{"compound": "calciotantite (CaTa4O11)", "system": "P replacing O (P_O) (site 3 of 3), site fraction 1/22", "method": "HSE06 hybrid DFT", "calculated widest gap near the Fermi level [eV]": 1.994, "calculated gap between filled and empty levels [eV]": 1.994, "net spin moment of the cell [μB]": 1, "largest spin moment on one atom [μB]": 0.532, "experiment": "undoped CaTa4O11 (P6322): band gap 4.5 eV (optical transmission)"}
{"compound": "wurtzite CdS", "space_group": "P63mc", "system": "Cu substituting for Cd, 1 in 18", "method": "DFT (PBEsol)", "calculated widest gap near the Fermi level [eV]": 0.875, "calculated gap between filled and empty levels [eV]": 0.000, "experiment": "undoped CdS (P63mc): band gap 2.58 eV (at 1.3 K)"}
{"compound": "LiBa2CuP2", "space_group": "P-6m2, hexagonal", "system": "Zn replacing Li (Zn_Li), site fraction 1/4", "method": "HSE06 hybrid DFT", "calculated widest gap near the Fermi level [eV]": 0.391}
{"compound": "MgCd2SeTe2", "space_group": "Cm", "system": "neutral Mg-on-Cd antisite (site 3 of 4), 36-atom cell", "method": "HSE06 hybrid DFT", "calculated widest gap near the Fermi level [eV]": 1.920, "calculated gap between filled and empty levels [eV]": 1.920}
{"compound": "gadolinium orthoniobate (GdNbO4)", "space_group": "C2/c, monoclinic", "system": "Re replacing Nb (Re_Nb), site fraction 1/4", "method": "HISS", "remark": "doubtful", "calculated widest gap near the Fermi level [eV]": 3.149, "experiment": "undoped GdNbO4 (monoclinic fergusonite, C2/c): band gap 4.93 eV (powder, UV-vis diffuse reflectance)"}
{"compound": "4H-SiC", "space_group": "P63mc", "system": "S substituting for C (site 1 of 2), 1 in 16", "method": "HSE06 hybrid DFT", "calculated widest gap near the Fermi level [eV]": 0.890, "calculated gap between filled and empty levels [eV]": 0.890, "experiment": "undoped SiC (4H, P63mc): band gap 3.2 eV (scanning tunnelling spectroscopy)"}
{"compound": "ordered Ba0.75Ca0.25Se", "space_group": "Cmmm, orthorhombic", "method": "DSH", "calculated widest gap near the Fermi level [eV]": 3.402, "calculated gap between filled and empty levels [eV]": 3.402}
{"compound": "MgCdIn4O8", "space_group": "R3m, rhombohedral", "system": "neutral O monovacancy (V_O) (next to 3 In and 1 Mg), calculated in a cell of 28 atoms", "method": "r2SCANh", "calculated widest gap near the Fermi level [eV]": 0.863, "calculated gap between filled and empty levels [eV]": 0.863}
{"compound": "V2FeNiSn2", "space_group": "I-42d, tetragonal", "method": "HSE06 hybrid DFT", "calculated widest gap near the Fermi level [eV]": 0.720, "calculated gap between filled and empty levels [eV]": 0.720}
{"compound": "calcium monoaluminate (CaAl2O4)", "space_group": "P21/m, monoclinic", "system": "P replacing O (P_O) (site 2 of 4), 3.12% P-doped", "method": "DFT (PBEsol)", "calculated widest gap near the Fermi level [eV]": 2.193, "calculated gap between filled and empty levels [eV]": 0.660}
{"compound": "SrBi2O4", "space_group": "C2/m, monoclinic", "system": "Ca replacing Sr (Ca_Sr), site fraction 1/4", "method": "DSH", "calculated widest gap near the Fermi level [eV]": 4.539, "calculated gap between filled and empty levels [eV]": 4.539}
{"compound": "Cs2SrCdCl6", "space_group": "Fm-3m, cubic", "system": "neutral Sr monovacancy (V_Sr), calculated in a cell of 40 atoms", "method": "r2SCAN0", "calculated widest gap near the Fermi level [eV]": 5.341, "net spin moment of the cell [μB]": 2, "largest spin moment on one atom [μB]": 0.193}
{"compound": "stannite Cu2CdGeTe4", "system": "Se replacing Cd (Se_Cd), site fraction 1/4", "method": "HSE06 hybrid DFT", "calculated widest gap near the Fermi level [eV]": 0.800, "calculated gap between filled and empty levels [eV]": 0.800}
{"compound": "ordered GaP0.75As0.25", "space_group": "Pm, monoclinic", "system": "S replacing P (S_P) (site 5 of 6), site fraction 1/12", "method": "DFT (PBEsol)", "calculated widest gap near the Fermi level [eV]": 0.616, "calculated gap between filled and empty levels [eV]": 0.000, "experiment": "GaP0.75As0.25 (alloy, F-43m): band gap 2.12 eV (300 K, indirect, single-crystal epitaxial film, optical measurement)"}
{"compound": "BaScCuSe3", "space_group": "P21/m, monoclinic", "system": "Bi replacing Se (Bi_Se) (next to 1 Cu and 2 Sc), site fraction 1/12", "method": "r2SCAN meta-GGA", "calculated widest gap near the Fermi level [eV]": 0.644, "calculated gap between filled and empty levels [eV]": 0.000}
{"compound": "ordered In0.125Al0.875As", "space_group": "Pmm2, orthorhombic", "system": "neutral As monovacancy (V_As) (site 5 of 6), calculated in a cell of 32 atoms", "method": "r2SCAN+rVV10", "remark": "doubtful", "calculated widest gap near the Fermi level [eV]": 0.430}
{"compound": "MgCdSTe", "space_group": "Pmm2, orthorhombic", "system": "Sb replacing Te (Sb_Te), site fraction 1/8", "method": "r2SCAN+D4", "calculated widest gap near the Fermi level [eV]": 0.534, "calculated gap between filled and empty levels [eV]": 0.396}
{"compound": "ordered Ga0.4Al0.6P", "space_group": "C2, monoclinic", "method": "DFT (PBEsol)", "calculated widest gap near the Fermi level [eV]": 1.464, "calculated gap between filled and empty levels [eV]": 1.464}
{"compound": "LaBiO4", "space_group": "P21/c", "system": "Hf substituting for Bi, 1 in 4", "method": "r2SCANh", "calculated widest gap near the Fermi level [eV]": 2.017, "calculated gap between filled and empty levels [eV]": 1.407, "net spin moment of the cell [μB]": 1, "largest spin moment on one atom [μB]": 0.742}
{"compound": "SrCaPb2Te4", "space_group": "P2/m, monoclinic", "system": "Bi replacing Pb (Bi_Pb) (site 1 of 2), site fraction 1/8", "method": "DFT (PBEsol)", "calculated widest gap near the Fermi level [eV]": 1.195, "calculated gap between filled and empty levels [eV]": 0.000}
{"compound": "Cs3TeO3F3", "space_group": "R3", "system": "Cl substituting for O, 1 in 9", "method": "DD-PBE0", "remark": "doubtful", "calculated widest gap near the Fermi level [eV]": 3.625}
{"compound": "calcium pyroniobate (Ca2Nb2O7)", "space_group": "Fd-3m, cubic", "system": "Ag replacing Ca (Ag_Ca), site fraction 1/8", "method": "evGW0@r2SCAN", "remark": "doubtful", "calculated widest gap near the Fermi level [eV]": 2.175, "experiment": "undoped Ca2Nb2O7 (phase not stated): band gap 4.3 eV (powder)"}
{"compound": "Ga5AlP4As2", "space_group": "Cm, monoclinic", "system": "neutral native P interstitial (P_i), calculated in a cell of 36 atoms", "method": "HSE06 hybrid DFT", "calculated widest gap near the Fermi level [eV]": 1.133, "calculated gap between filled and empty levels [eV]": 0.000}
{"compound": "Sr4SnO6", "space_group": "R-3c", "system": "neutral H interstitial, 44-atom cell", "method": "DFT (PBEsol)", "calculated widest gap near the Fermi level [eV]": 3.018, "calculated gap between filled and empty levels [eV]": 0.000}
{"compound": "Mg3Sn2ZnO6", "space_group": "Pm", "system": "Pb substituting for Sn (site 1 of 2), 1 in 4", "method": "HSE06+D3(BJ)", "calculated widest gap near the Fermi level [eV]": 2.736, "calculated gap between filled and empty levels [eV]": 2.736}
{"compound": "LiZrRhSn", "space_group": "F-43m", "system": "Co substituting for Rh, 1 in 8", "method": "WC", "calculated widest gap near the Fermi level [eV]": 1.133, "calculated gap between filled and empty levels [eV]": 1.133}
{"compound": "ecandrewsite (zinc metatitanate)", "system": "Cd replacing Zn (Cd_Zn), site fraction 1/8", "method": "EV93", "calculated widest gap near the Fermi level [eV]": 3.234, "calculated gap between filled and empty levels [eV]": 3.234, "experiment": "undoped ZnTiO3 (R-3): band gap 3.1 eV"}
{"compound": "HfZrTiS6", "system": "Cl replacing S (Cl_S) (next to 2 Hf and 1 Zr) in a sheet, 3.33% Cl-doped", "method": "r2SCAN+rVV10", "calculated widest gap near the Fermi level [eV]": 0.915, "calculated gap between filled and empty levels [eV]": 0.169}
{"compound": "PdPS", "space_group": "Pbcn", "method": "r2SCAN+D3(BJ)", "calculated widest gap near the Fermi level [eV]": 1.034, "calculated gap between filled and empty levels [eV]": 1.034, "experiment": "band gap 1.4 eV (single crystal, 300 to 450 K, thermal gap, twice the activation energy, resistivity vs temperature)"}
{"compound": "NaScBi2O6", "space_group": "R3, rhombohedral", "system": "neutral Sc-on-Bi antisite (Sc_Bi) (site 2 of 2), calculated in a cell of 30 atoms", "method": "RS-DDH", "calculated widest gap near the Fermi level [eV]": 2.452, "calculated gap between filled and empty levels [eV]": 2.452}
{"compound": "ordered CdS0.5Se0.5", "space_group": "Pm, monoclinic", "method": "HSE06 hybrid DFT", "calculated widest gap near the Fermi level [eV]": 1.640, "calculated gap between filled and empty levels [eV]": 1.640}
{"compound": "GaAl6P4As3", "space_group": "Imm2, orthorhombic", "system": "Ge replacing P (Ge_P) (site 2 of 2), site fraction 1/8", "method": "PBE0-1/3", "calculated widest gap near the Fermi level [eV]": 1.522, "calculated gap between filled and empty levels [eV]": 0.000}